Simulation summary

Within DFT (r2SCAN), Zr4MnPdP2 (No. 6) is found to have a lattice parameter a of 5.389 angstrom, a b-axis length of 3.728 angstrom, a lattice parameter c of 7.632 angstrom, a D_calc of 6.801 g/cc, an average nearest-neighbor distance of 2.582 angstrom and a ∠(a, c) of the conventional cell of 110.5 °.

SrO (No. 194) (+2% biaxial strain parallel to (11-20)) was studied in hybrid DFT (HSE06), where its lattice parameter a equals 3.596 angstrom, its lattice parameter c equals 6.331 angstrom, its D_calc equals 4.930 g/cc, its average nearest-neighbor distance equals 2.584 angstrom, its shortest bond length from Sr to its first coordination sphere equals 2.584 angstrom and its longest Sr bond length in the first coordination shell equals 2.627 angstrom. Experiment gives unstrained SrO (rock salt, Fm-3m) a density of 4.99 g/cm³ (300 K, X-ray density).

Within r2SCAN+D3(BJ), AuCl3 (No. 14) (at a pressure of 1 GPa) is found to have a lattice parameter a of 6.300 angstrom, a b-axis length of 10.80 angstrom, a lattice parameter c of 6.147 angstrom, a D_calc of 5.172 g/cc, an average nearest-neighbor distance of 2.282 angstrom and a shortest bond length from Cl to its first coordination sphere of 2.258 angstrom. Measurements on AuCl3 (P21/c) find a = 6.57, b = 11.04, c = 6.44 Å (X-ray cell quoted from Acta Cryst. 11, on the paper's own axes). Measurements on AuCl3 (P21/c) at ambient pressure find a density of 4.67 g/cm³.

corundum-type Mg4Ta2O9 (+1.5% biaxial strain parallel to (0001)) was studied in hybrid DFT (HSE06), where its lattice parameter a equals 5.231 angstrom, its lattice parameter c equals 13.91 angstrom, its D_calc equals 6.078 g/cc, its average nearest-neighbor distance equals 1.979 angstrom, its shortest bond length from Ta to its first coordination sphere equals 1.905 angstrom and its longest Ta bond length in the first coordination shell equals 2.117 angstrom. Measurements on unstrained Mg4Ta2O9 (Nb2Mn4O9 type, P-3c1) find a = 5.17, c = 14.143 Å.

SrCaTe4 (No. 125) was studied in hybrid DFT (HSE06), where its lattice parameter a equals 6.942 angstrom, its lattice parameter c equals 8.239 angstrom, its D_calc equals 5.337 g/cc, its average nearest-neighbor distance equals 2.974 angstrom, its shortest bond length from Ca to its first coordination sphere equals 3.321 angstrom and its longest Ca bond length in the first coordination shell equals 3.321 angstrom.

Within DFT (r2SCAN), Nb3Si5C8 (P3m1) (at 8 GPa) is found to have a lattice parameter a of 3.145 angstrom, a lattice parameter c of 21.32 angstrom, a D_calc of 4.683 g/cc, an average nearest-neighbor distance of 1.914 angstrom, a shortest bond length from Nb to its first coordination sphere of 2.011 angstrom and a longest Nb bond length in the first coordination shell of 2.183 angstrom.

YHCl2 (No. 194) was studied in r2SCAN+D3(BJ), where its lattice parameter a equals 3.728 angstrom, its lattice parameter c equals 12.99 angstrom, its D_calc equals 3.416 g/cc, its average nearest-neighbor distance equals 2.463 angstrom, its shortest bond length from Y to its first coordination sphere equals 2.152 angstrom and its longest Y bond length in the first coordination shell equals 2.152 angstrom.

Ti6O (P-31m) (-2.4% biaxial strain in the (11-20) plane) was studied in DFT (r2SCAN), where its lattice parameter a equals 5.039 angstrom, its lattice parameter c equals 4.613 angstrom, its D_calc equals 4.858 g/cc, its average nearest-neighbor distance equals 2.068 angstrom, its shortest bond length from O to its first coordination sphere equals 2.055 angstrom and its longest O bond length in the first coordination shell equals 2.100 angstrom. Experiment gives unstrained Ti6O (P-31m) a = 5.13, c = 4.74 Å (diffraction).

Pd2Si5GeP4 (No. 1) was studied in hybrid DFT (HSE06), where its lattice parameter a equals 4.864 angstrom, its b-axis length equals 5.544 angstrom, its lattice parameter c equals 8.093 angstrom, its D_calc equals 4.415 g/cc, its average nearest-neighbor distance equals 2.298 angstrom and its shortest bond length from Si to its first coordination sphere equals 2.240 angstrom.

FeCo6Ga3 (No. 11) (uniaxial strain ∥ [100]: -3%) was studied in DFT (PBEsol), where its lattice parameter a equals 6.712 angstrom, its b-axis length equals 4.050 angstrom, its lattice parameter c equals 8.564 angstrom, its D_calc equals 9.243 g/cc, its average nearest-neighbor distance equals 2.391 angstrom and its shortest bond length from Ga to its first coordination sphere equals 2.365 angstrom.

Pd3Te8 (No. 148) (at a pressure of 2 GPa) was studied in DFT (r2SCAN), where its lattice parameter a equals 9.397 angstrom, its lattice parameter c equals 10.73 angstrom, its D_calc equals 8.136 g/cc, its average nearest-neighbor distance equals 2.677 angstrom, its shortest bond length from Te to its first coordination sphere equals 2.663 angstrom and its longest Te bond length in the first coordination shell equals 3.158 angstrom.

Y2Pt3Pd3 (Pmmm) (+3% biaxial strain in the (001) plane) was studied in DFT (r2SCAN), where its lattice parameter a equals 4.183 angstrom, its b-axis length equals 4.218 angstrom, its lattice parameter c equals 7.983 angstrom, its D_calc equals 12.76 g/cc, its average nearest-neighbor distance equals 2.890 angstrom and its shortest bond length from Pd to its first coordination sphere equals 2.886 angstrom.

Mg2Hf2Pt4SbAs3 (No. 5) (-2.4% biaxial strain parallel to (001)) was studied in DFT (r2SCAN), where its lattice parameter a equals 8.482 angstrom, its b-axis length equals 12.09 angstrom, its lattice parameter c equals 6.129 angstrom, its D_calc equals 11.10 g/cc, its average nearest-neighbor distance equals 2.620 angstrom and its shortest bond length from Mg to its first coordination sphere equals 2.605 angstrom.

Within HSE06+D3, HgInTeI (P3m1) is found to have a lattice parameter a of 4.337 angstrom, a lattice parameter c of 9.175 angstrom, a D_calc of 6.331 g/cc, an average nearest-neighbor distance of 2.797 angstrom, a shortest bond length from In to its first coordination sphere of 2.670 angstrom and a longest In bond length in the first coordination shell of 2.837 angstrom.

Within r2SCAN+rVV10, VMo2TaSe8 (No. 156) (uniaxial strain ∥ [11-20]: -0.75%) is found to have a lattice parameter a of 3.356 angstrom, a lattice parameter c of 26.04 angstrom, a D_calc of 6.937 g/cc, an average nearest-neighbor distance of 2.536 angstrom, a shortest bond length from Mo to its first coordination sphere of 2.536 angstrom and a longest Mo bond length in the first coordination shell of 2.544 angstrom.

Pt4Ag3Sn (I4/mmm) (+2.4% biaxial strain in the (110) plane) was studied in DFT (r2SCAN), where its lattice parameter a equals 4.143 angstrom, its lattice parameter c equals 15.78 angstrom, its D_calc equals 15.01 g/cc, its average nearest-neighbor distance equals 2.834 angstrom, its shortest bond length from Ag to its first coordination sphere equals 2.825 angstrom and its longest Ag bond length in the first coordination shell equals 2.997 angstrom.